How well do first-principles methods describe Li3PO4 (Pnma)?

Density. Experiment gives 2.45 g/cm³ (orthorhombic (S1_2)). Calculations give 2.445 g/cm³ with GGA-PBEsol, 2.378 g/cm³ with GGA-PBE and 2.46 g/cm³ with r²SCAN.

Highest zone-center phonon (calculated without LO-TO splitting). Measurements give 1153 cm⁻¹ (powder, infrared absorption). Calculations give 1150 cm⁻¹ with r²SCAN, 1123 cm⁻¹ with GGA-PBEsol and 1113 cm⁻¹ with PET-OMAD-S (machine-learned potential).

Band gap. In the lab it is 8.16 eV (optical gap, single crystal, 293 K, optical absorption edge at K = 100 cm-1). Calculations give 6.79 eV with r2SCAN+D3(BJ)-ATM, 7.87 eV with HSE, 10.16 eV with evGW0, 5.84 eV with GGA-PBEsol, 6.70 eV with r²SCAN, 5.83 eV with GGA-PBE, 5.83 eV with PBEsol+D3, 5.86 eV with PBE+D3(BJ), 7.58 eV with HSE06@PBE, 6.11 eV with AM05, 8.57 eV with mBJ, 7.89 eV with HSE06+D3(BJ), 5.91 eV with LDA and 6.30 eV with vdW-DF.

Volume. Experiment gives 9.85 Å³/atom (diffraction) and 9.83 Å³/atom (diffraction). Calculations give 9.655 Å³/atom with PET-OMat-S+D3(BJ) (machine-learned potential), 10.11 Å³/atom with GGA-PBE, 9.84 Å³/atom with PET-OMAD-S (machine-learned potential), 9.828 Å³/atom with GGA-PBEsol, 9.75 Å³/atom with r²SCAN, 9.894 Å³/atom with MACE-MPA-0+D3(BJ) (machine-learned potential), 9.615 Å³/atom with r2SCAN+D3(BJ)-ATM, 10.33 Å³/atom with MACE-MPA-0 (machine-learned potential) and 9.457 Å³/atom with LDA.